DFT results

According to DD-PBE0, WO3 (Pm-3m) (+3.6% biaxial strain in the (111) plane) has a computed smallest direct gap of 2.225 eV. Measurements on unstrained WO3 (P21/c) find a smallest direct gap of 3.5 eV (direct optical gap, photoelectrochemical). At the HSE level, Rb2LiLuF6 (Fm-3m) (on the lattice of Rb2LiScF6) shows a computed smallest direct gap of 9.352 eV. According to HSE, AlB$_4$N$_5$ (R3m) (biaxially strained by +1% in the (0001) plane) has a computed smallest direct gap of 5.659 eV. At the GGA-PBEsol level, LuNa2GaS4 (I-4) shows a computed smallest direct gap of 3.060 eV. According to vdW-DF-cx, Zr$_2$Na$_4$Se$_3$S$_3$ (Cm) has a computed smallest direct gap of 1.061 eV. According to ωB97X, MgZnO2 (R3m) (at 6 GPa) has a computed smallest direct gap of 8.547 eV. When MgZnO2 (alloy, P63mc) is measured, the band gap is 4.5 eV (film). According to HSE, ScIn2AlN4 (R-3m) (+3.6% biaxial strain in the (0001) plane, other dimensions held) has a computed smallest direct gap of 2.515 eV. At the r²SCAN+D3(BJ) level, LuHOSe (P2$_1$/m) shows a computed smallest direct gap of 3.241 eV. At the HSE level, AlGa$_3$P$_2$N$_2$ (Cmm2) shows a computed smallest direct gap of 0.489 eV. According to r²SCAN50+SOC, K2CuBi (Cmcm) has a computed smallest direct gap of 3.106 eV. At the GGA-PBEsol level, zinc aluminum selenide (I$\bar{4}$2m) shows a computed smallest direct gap of 2.017 eV. In experiments on ZnAl2Se4 (I-4), the band gap is 3.52 eV (13 K, optical energy gap). According to GGA-PBEsol, Ga$_2$BP$_3$ (P3m1) (+1.2% uniaxial deformation along [0001]) has a computed smallest direct gap of 0.915 eV. At the HSE level, Mo$_4$Se$_5$Te$_3$ (P3m1) shows a computed smallest direct gap of 0.755 eV. At the HSE level, SiGe (R$\bar{3}$m) (biaxially strained by -1.5% in the (0001) plane) shows a computed smallest direct gap of 1.408 eV. According to DD-r²SCANH, WMgSrBaO$_6$ (F$\bar{4}$3m) (at 7.5 gigapascals) has a computed smallest direct gap of 5.168 eV. At the evGW@r²SCAN level, WY$_2$N$_4$ (Fddd) (constrained to the La$_2$WN$_4$ lattice) shows a computed smallest direct gap of 2.383 eV. At the HSE level, Al$_5$As$_2$Sb$_3$ (R3m) shows a computed smallest direct gap of 1.086 eV and a hole mass (harmonic mean over directions) of 0.230 m_e. According to DD-RSH-CAM, B3 zinc oxide (-1.6% uniaxial deformation along [110]) has a computed smallest direct gap of 3.739 eV. Experimentally, unstrained ZnO (zinc blende, F-43m) has a band gap of 3.27 eV. According to HSE, CsAlS2 (Ama2) has a computed smallest direct gap of 4.238 eV. According to B3PW91, Zn$_3$Mg$_2$Te$_5$ (I$\bar{4}$m2) has a computed smallest direct gap of 2.692 eV. According to HSE, rubidium arsenate (P6$_3$) has a computed smallest direct gap of 3.954 eV, a shear modulus (Hill average) of 3.51 GPa, a Young's modulus (Hill average) of 9.36 GPa, an elastic constant C11 of 10.38 GPa, an elastic constant C12 of 7.02 GPa and an elastic constant C13 of 8.94 GPa. According to PBEsol+D3, SnMgCa (F$\bar{4}$3m) has a computed smallest direct gap of 1.233 eV. At the HSE level, Zn$_2$Hg$_2$Se$_3$Te (Cm) shows a computed smallest direct gap of 0.732 eV. At the r²SCANh level, MgNaP (R$\bar{3}$m) shows a computed smallest direct gap of 2.697 eV. According to r²SCAN+D3(BJ), calcium fluoride (Fm$\bar{3}$m) (biaxially strained by +1% in the (110) plane) has a computed smallest direct gap of 8.252 eV. In the lab, unstrained CaF2 (Fm-3m) shows a smallest direct gap of 12.1 eV (far-UV reflectance). At the RS-DDH level, NbTaBaO$_6$ (Cm) (+1.5% uniaxial deformation along [001]) shows a computed smallest direct gap of 6.197 eV. According to HSE, 15R-zinc sulfide (biaxially strained by +0.8% in the (0001) plane) has a computed smallest direct gap of 3.416 eV. Experiment gives unstrained ZnS (cubic, F-43m) a band gap of 3.68 eV (298 K). According to mBJ, Al$_2$BP$_2$As (P3m1) (biaxially strained by +1% in the (0001) plane, cell otherwise fixed) has a computed smallest direct gap of 1.781 eV. At the TASK level, Ba2SrB2O6 (R-3m) shows a computed smallest direct gap of 6.172 eV. At the HSE level, Zn$_5$MgS$_4$Te$_2$ (Cm) shows a computed smallest direct gap of 1.984 eV.